First-principles data

NaFePt2O6 (space group P21/m) by r2SCAN+U -> volume 13 Å3/atom
B20 RhSi (space group P213, no. 198), compare: structure by PBEsol -> volume calculated with the PBEsol functional 12.75 Å3/atom, E_form at the PBEsol level -0.885 eV/atom [experiment: formation enthalpy = -122.17 kJ/mol; RhSi (P21/c): volume = 13.04 Å³/atom (diffraction)]